First-principles data

* Sr2Au3Ga in Pmm2: PET-OMat-S (machine-learned potential) enthalpy of formation -0.73 eV/atom
* C3Si5 in R3m: MS-PBEl enthalpy of formation 0.07 eV/atom
* YRhAuCd in Pmmm: r2SCAN+SOC enthalpy of formation -0.58 eV/atom
* Cu3Au-type PtNi3: DFT-LDA enthalpy of formation -0.05 eV/atom
* AgIn2Ga3S4Se4 in P2, monoclinic: BLYP enthalpy of formation -0.60 eV/atom
* TiMoAl4 intermetallic in Amm2, orthorhombic: r2SCAN meta-GGA enthalpy of formation -0.34 eV/atom
* rubidium lead zinc fluoride Rb2PbZnF6 in Fm-3m, cubic: vdW-DF enthalpy of formation -2.93 eV/atom
* Al2GeS in I-42d, tetragonal: HSE06 hybrid DFT enthalpy of formation -0.49 eV/atom
* yttrium scandium oxide Y5Sc3O4 in C2, monoclinic: MS-PBEl enthalpy of formation -1.87 eV/atom
* CuIn2 in Fm-3m: SevenNet-l3i5 (machine-learned potential) enthalpy of formation -0.02 eV/atom
* ScAlRh2 intermetallic in Fm-3m, cubic: SevenNet-l3i5 (machine-learned potential) enthalpy of formation -1.13 eV/atom
* Hf6Te3Se in Amm2: DFT-LDA (remark: doubtful: it includes the strain energy of another functional's geometry) enthalpy of formation -0.72 eV/atom
* Sc2AuAl intermetallic in P4/mmm, tetragonal: DFT (PBEsol) enthalpy of formation -0.63 eV/atom
* magnesium cadmium zinc telluride Mg2Cd2ZnTe5 in R3m, rhombohedral: r2SCAN meta-GGA enthalpy of formation -0.75 eV/atom
* AuAl in P63/mmc: PET-OMat-S (machine-learned potential) enthalpy of formation -0.33 eV/atom [lab value: AuAl (phase not stated): formation enthalpy = -18.5 kcal/mol (298 K)]
* ErPdSn in P-62m: r2SCAN meta-GGA enthalpy of formation -0.97 eV/atom
* Sc3CuAl2 intermetallic in P4/mmm, tetragonal: HSE06 hybrid DFT enthalpy of formation -0.44 eV/atom
* beryllium zinc sulfide BeZn2S3 in Imm2, orthorhombic: vdW-DF3-opt2 enthalpy of formation -1.01 eV/atom
* hafnium titanium telluride HfTiTe4 in P2/m, monoclinic: rVV10 enthalpy of formation -0.69 eV/atom
* TiSiC2 in R3m, rhombohedral: DFT (PBEsol) enthalpy of formation -0.09 eV/atom
* LaCoO3 in R-3c: r2SCAN meta-GGA enthalpy of formation -2.55 eV/atom [lab value: formation enthalpy = -1232 kJ/mol (powder, 298.15 K, acid solution calorimetry)]
* La6As2PSb3 in C2/m: DFT-LDA (remark: doubtful: it includes the strain energy of another functional's geometry) enthalpy of formation -1.35 eV/atom
* Pt3SiGe in Cmcm: r2SCAN meta-GGA enthalpy of formation -0.57 eV/atom
* Zn6SeSTe4 in I222, orthorhombic: r2SCAN+rVV10 enthalpy of formation -0.48 eV/atom